At the SCAN+rVV10 level, TeAs2 in P-3m1 shows a formation enthalpy of 0.0 eV per atom.

At the LAK level, Sr2FeCrSe6 (strontium iron chromium selenide) in Fm-3m (at p = 8 GPa) shows a total magnetic moment per atom of 0.7 Bohr magnetons per atom.

According to SOGGA, AuPd2InSn4 in P-3m1 (on the lattice of AuCu2InSn4) has a density of electronic states g(E) within roughly 0.2 eV on either side of the Fermi level of 0.381 states/eV per atom.

At the mBEEF level, ordered AmOBr0.5Cl0.5 in P4mm shows a largest on-site spin moment of 6.147 μ_B.

According to MACE-MPA-0 (machine-learned potential), ScFeBC in P4/nmm has a K0 of 127 GPa.

At the rigid-ion Morse (force field) level, Sc2Sn2O7 (scandium tin oxide) in Fd-3m (remark: without LO-TO splitting) shows a highest Γ-point phonon frequency of 905 cm^-1.

At the r2SCAN+rVV10 level, ordered FeCoPd2As1.5P0.5 in Fmm2 ([010], [001] shear strain component = +3.6%) shows a density of electronic states g(E) within roughly 0.4 eV on either side of the Fermi level of 0.736 states/eV per atom, an E(ε) − E(0) of 1.532 meV per atom and a shear component of the stress tensor of 1.058 GPa.

According to DFT-PBEsol, TaWS3Se in P3m1 has a calculated energy band gap of 0.0 eV.

At the HSE12s level, B-type Sc2O3 shows a volume per atom of 11 Å³ per atom. Measurements on Sc2O3 (Ia-3) find a volume of 11.80 Å³/atom (diffraction).

According to GLLB-SC, HfPdPb in F-43m (remark: doubtful: the gap is so narrow that the bands may be inverted) has an electron effective mass of 0.44 m0.

At the r2SCAN+rVV10 level, VSnS2Se2 in C2/m shows a density of electronic states g(E) within roughly 0.2 eV on either side of the Fermi level of 0.334 states/eV per atom, a DOS spin polarization near EF of 68.50 % and a largest on-site spin moment of 1.309 μ_B.

According to MACE-MPA-0 (machine-learned potential), Sr2CuP2O8 in C2/m has a volume per atom of 15 Å³ per atom.

At the DFT-PBEsol level, Cs2InSb (cesium indium antimonide) in P2_1/m (ε_[010] = +0.5%, uniaxial) shows an E(ε) − E(0) of 0.094 meV per atom and a uniaxial stress (tension positive) of 0.127 GPa.

At the DFT (LDA) level, Ni2AuIn2 intermetallic in P3m1 shows a calculated energy band gap of 0.0 eV.

At the DFT-r2SCAN level, Pb3Sn2SeTe4 in Cm shows a volume per atom of 33 Å³ per atom.

According to PBEsol+D3, MgAs2O6 in P-31m has an elastic stiffness coefficient c33 of 173.1 GPa, an elastic stiffness coefficient c44 of 61.93 GPa, a νH of 0.254, an aggregate compressional wave velocity VP of 7.170 km s⁻¹, a polycrystalline shear wave velocity of 4.115 km s⁻¹ and a Debye temperature ΘD from the average sound velocity of 628.5 K.